Computed values

ZrPt8 (No. 139) / GFN1-xTB (tight binding) (remark: without LO-TO splitting) / highest zone-center phonon frequency 146 cm-1
HfPbO4 (No. 47) / r²SCAN (remark: without LO-TO splitting) / highest zone-center phonon frequency 736 cm-1
Sc4PdNi2Cu (No. 166), [0001], [1-100] shear strain component = +1.5% / r²SCAN (remark: without LO-TO splitting) / highest zone-center phonon frequency 263 cm-1
CaCdAgIn (F-43m) / HSE06 (remark: without LO-TO splitting) / highest zone-center phonon frequency 190 cm-1
BaMgAu2Si2 (P-3m1) / PBEsol (remark: without LO-TO splitting) / highest zone-center phonon frequency 276 cm-1
SrCu2GaSn (No. 44) / r²SCAN (remark: without LO-TO splitting) / highest zone-center phonon frequency 203 cm-1
BeZn4S4Te (No. 160), -2.4% uniaxial deformation along [11-20] / HSE06 (remark: without LO-TO splitting) / highest zone-center phonon frequency 602 cm-1
LuScCu2O2Te2 (No. 99), keeping the LuScCu2O2Se2 lattice / PBEsol (remark: without LO-TO splitting) / highest zone-center phonon frequency 567 cm-1
Pb2SeTe (No. 129) / SOGGA (remark: without LO-TO splitting) / highest zone-center phonon frequency 122 cm-1
hexagonal-diamond Ge (P63/mmc), +3% shear strain between [0001] and [11-20] / MACE-MPA-0+D3(BJ) (machine-learned potential) (remark: without LO-TO splitting) / highest zone-center phonon frequency 285 cm-1; vs lab value: unstrained Ge (4-layer polytype, P63/mmc): highest zone-centre phonon 299 cm⁻¹ (powder, Raman)
AgCs2GaF6 (No. 164), keeping the AgTl2GaF6 lattice / PBEsol (remark: without LO-TO splitting) / highest zone-center phonon frequency 486 cm-1
Ge2SSe2Te (P3m1) / rVV10 (remark: without LO-TO splitting) / highest zone-center phonon frequency 320 cm-1